Computed values

r2SCAN+rVV10 predicts that Fr₃O₄At [Imm2] has an average volume per atom of 26.6 A^3/atom.

r2SCAN predicts that TiCo₂Pd [P4/mmm] has an average volume per atom of 12.8 A^3/atom.

r2SCAN predicts that BaSF₆ [C2] has an average volume per atom of 15.1 A^3/atom.

r2SCAN+U predicts that Cu₃Ga₂(SeO₃)₆ [P2₁/c] has an average volume per atom of 13.2 A^3/atom. Measurements on it find a volume of 13.08 Å³/atom (293 K, diffraction).

r2SCAN gives Y₄IrTe [Pnma] an average volume per atom of 26.7 A^3/atom.

r2SCAN gives VMnSi [P6̄2m] an average volume per atom of 12.8 A^3/atom.

r2SCAN+rVV10 predicts that Ba2CdP2 [Cmc21] has an average volume per atom of 30.2 A^3/atom.

r2SCAN predicts that PdInGa₅ [P4/mmm] has an average volume per atom of 19.1 A^3/atom.